Computed values

According to PBEsol, the (11-20) surface of InAlPSb in R3m (4.3 Å film) has a calculated band gap of 1.58 eV. At the LDA level, Sb_i[0] in LiSbTe2 in P-3m1 (36-site supercell, all Δμ = 0 relative to the elemental phases) (remark: doubtful: it includes the strain energy of another functional's geometry) shows a formation energy of 1.91 eV. According to PBE+D3(BJ), PbSn2Si2Ge5 in C2 has a density of states within about 0.4 eV of the Fermi level of 0.051 states/eV per atom. At the HSE06@PBE level, an ultrathin sheet of BiBr3 shows an ionization energy of 7.77 eV. According to PBEsol+D3(BJ), the (001) surface of CaI2 in Pnnm (6.8 Å film) (remark: doubtful: it includes the strain energy of another functional's geometry) has a surface energy of 0.49 J/m2. According to PBE, the (110) face of B2 AlPd (8.7 Å thick film) has a density of states within about 0.2 eV of the Fermi level of 0.405 states/eV per atom. At the MACE-MPA-0 (machine-learned potential) level, HfZrTi2O8 in C222 (remark: doubtful: the cell and its end members may not have kept one structure) shows an energy of mixing from HfTiO4 and ZrTiO4 in the I-4m2 structure of 1.881 meV/atom. According to PBEsol, the (11-20) face of AlScY2O6 in P-6m2 (3.5 Å thick film) has a calculated band gap of 3.60 eV. According to WC, As_Ge in PbBe2LiGe in P4/nmm (sublattice concentration 1/6) has a density of states within about 0.4 eV of the Fermi level of 0.194 states/eV per atom. According to MACE-MPA-0 (machine-learned potential), NbTaMgO6 in P-421m (remark: without LO-TO splitting) has a highest zone-center phonon frequency of 855 cm-1. Measurements on WSeS (P3m1) find an optical gap of 1.9 eV (film, 1 layer, 0 K, photoluminescence). According to r2SCAN+D3(BJ)-ATM, a sheet of WSeS in C2/m (2 layers) has a calculated band gap of 1.54 eV. At the PBE level, the (101) face of fct PtFe (17.5 Å thick film) shows a work function of 4.94 eV. According to PBEsol, the (100) surface of Si3C2Ge in I-4m2 (8.2 Å film) has a density of states within about 0.2 eV of the Fermi level of 0.185 states/eV per atom. According to PBEsol, Va_Ba[0] in tetragonal Ni2BaP4 (28-site supercell, all Δμ = 0 relative to the elemental phases) has a formation energy of 3.92 eV. In the lab, GaN (P63mc) shows an ionisation energy of 7.5 eV (p-type; sum of electron affinity and band gap). According to PBEsol, the (10-10) face of wurtzite GaN (5.5 Å thick film) has an ionization energy of 5.78 eV. According to PET-MAD-S 1.6+D3(BJ) (machine-learned potential), an ultrathin sheet of SiSSe has a mean in-plane Young's modulus of the sheet of 92.18 N/m. At the LDA level, Pb3Sn2Si3 in Pm shows a volume of 28.9 Å³/atom. At the PBE level, RuCaBaO4 in I4mm shows a volume of 14.1 Å³/atom. At the SevenNet-l3i5 (machine-learned potential) level, the (110) surface of chalcopyrite AgGaSe2 in I-42d (6.3 Å film) shows a surface energy of 0.29 J/m2. At the LDA level, an ultrathin sheet of delta-GaSe (1L) shows a mean electron effective mass of 0.14 m_e. At the WC level, a (001) slab of Fe (t ≈ 7 Å, outermost Fe atoms replaced with Co) shows a density of states within about 0.2 eV of the Fermi level of 1.032 states/eV per atom, a spin polarisation near the Fermi level of -43.70 % and a largest spin moment on one atom of 2.424 μB. According to PBE, the (010) surface of InGaAs2 in Cm (4.2 Å film) has a surface energy of 0.38 J/m2. According to LDA, Fe7MnNb2Ti2 in P3m1 has a volume of 11.8 Å³/atom. At the r2SCAN level, a sheet of CrSiTe3 shows a lattice constant a of 6.825 Å and a height between the outermost atoms of 3.460 Å.